Simulation summary

MgTe4Zn3 [Amm2]; mBJ; theoretical direct gap E_g,dir: 2.385 eV; vs measured: MgTe4Zn3 (alloy, F-43m): band gap 2.4 eV (UV-vis-NIR transmittance)
Cs6OBr4 [R-3c], -2.25% biaxial strain in the (10-10) plane, other dimensions held; GGA-PBEsol (remark: doubtful); directionally averaged hole effective mass (harmonic mean): 5.573 mₑ
Zr4N4SO [Cm]; HSE; theoretical bandgap: 3.10 eV
In3NaP4Sr [P-43m]; GGA-PBEsol; lowest q = 0 optical phonon frequency ν_opt (minus sign if imaginary): 63.05 1/cm
cubic GeSe; revPBE (remark: doubtful: the gap is so narrow that the bands may be crossed or inverted); theoretical direct gap E_g,dir: 0.034 eV; vs measured: GeSe (Pnma): smallest direct gap 1.15 eV (single crystal, room-temperature absorption)
GaInB2N4 [Cm]; PBE0; theoretical direct gap E_g,dir: 3.945 eV
CoMn3NiPd [P4mm]; PET-OMat-S (machine-learned potential); bulk modulus B: 160 GPa
D022 Al3V [I4/mmm]; PET-MAD-S 1.6 (machine-learned potential); volume per atom: 14.4 Å3/atom